AlGa3O6 (R3, no. 146), under biaxial strain of -1% in the (0001) plane by PBE -> energy relative to the unstrained cell 3.137 meV/atom, mean in-plane stress, positive in tension -4.864 GPa
IrLi (P-6m2, no. 187) by PBEsol -> volume 13.2 Å³/atom; vs observed: volume = 13.36 Å³/atom (diffraction)
HfO2 (P4_2/nmc, no. 137), under biaxial strain of -1.2% in the (001) plane by PBEsol -> strain normal to the (001) plane 0.566 %
Hg3MgTe4 (Pm, no. 6) by r²SCAN -> density 6.719 g/cm³, mean distance to the nearest neighbour 2.822 Å, lattice constant a 7.584 Å, lattice constant b 4.637 Å, lattice constant c 7.986 Å, β of the conventional cell 90.01 °
ZrPbBr6, atomically thin sheet, both in-plane lattice constants changed by -3% by LDA -> energy relative to the unstrained cell 5.767 meV/atom, mean in-plane stress, positive in tension -0.612 N/m
In2GaAlAs4 (Pmm2) by PBEsol -> density 5.122 g/cm³, mean distance to the nearest neighbour 2.511 Å, lattice constant a 4.154 Å, lattice constant b 8.309 Å, lattice constant c 5.880 Å, mean distance from the As site to its 4 nearest neighbours 2.547 Å
AlB5N6 (R3, no. 146) by GFN1-xTB (tight binding) -> hole mass (harmonic mean over directions) 1.042 m_e
NaLaS2 (R-3m) by PBE+D3(BJ) (remark: doubtful: it includes the strain energy of another functional's geometry) -> energy relative to the I41/amd structure -3.99 meV/atom
Ag4SSe (Amm2, no. 38) by PBE -> transverse speed of sound in a polycrystal 1.109 km/s, elastic Debye temperature 129.4 K
Al4In3NAs6 (R3m, no. 160) by PBEsol -> volume 23.2 Å³/atom
bcc Fe (Im-3m) by RPBE -> net magnetic moment 2.23 μB/atom; vs observed: saturation moment per atom = 2.2 μB (bcc)
ZrGeO4 (P2_1/c, no. 14) by PBE -> mean distance from the Zr site to its 6 nearest neighbours 2.106 Å
zinc-blende InP (F-43m) by SevenNet-l3i5 (machine-learned potential) -> volume 26.4 Å³/atom; vs observed: volume = 25.03 Å³/atom (diffraction)
Cd3Se2Te (Cmc2_1, no. 36), -3.6% [100] uniaxial strain by PET-OMAD-S+D3(BJ) (machine-learned potential) -> energy relative to the unstrained cell 4.787 meV/atom, uniaxial stress, positive in tension -1.449 GPa
Sb2Ga2PAs3 (Pm, no. 6) by PBEsol -> formation energy -0.06 eV/atom
ZnMg2O3 (Pmmm, no. 47), at a pressure of 4.5 GPa by HSE06@PBE -> calculated band gap 4.48 eV
BaSrHf2O6 (Fm-3m) by PBEsol -> density 7.918 g/cm³, mean distance to the nearest neighbour 2.243 Å, lattice constant a 8.285 Å, mean distance from the Hf site to its 6 nearest neighbours 2.071 Å
Al2GaBAs4 (P-42m), -1.2% biaxial strain in the (001) plane by PBEsol -> volume 20.0 Å³/atom
Ti2SiGe3 (C222, no. 21) by MACE-MPA-0 (machine-learned potential) -> volume 15.6 Å³/atom
Zn2HgCd3Se6 (P3m1, no. 156) by Stillinger-Weber (force field) -> lowest optical phonon at the zone centre (negative if imaginary) 28.86 cm⁻¹
PtNa2O3 (Fddd, no. 70), under biaxial strain of -3% in the (001) plane by PET-MAD-S 1.6 (machine-learned potential) -> energy relative to the unstrained cell 13.72 meV/atom, mean in-plane stress, positive in tension -6.949 GPa
Cd3HgTe4 (Pm) by PET-OMAD-S+D3(BJ) (machine-learned potential) -> volume 33.0 Å³/atom
B2 RuSi by CHGNet 0.3.0 (machine-learned potential) -> volume 12.7 Å³/atom
Lu2O2Se (P-3m1) by r2SCAN+D3(BJ) -> volume 15.7 Å³/atom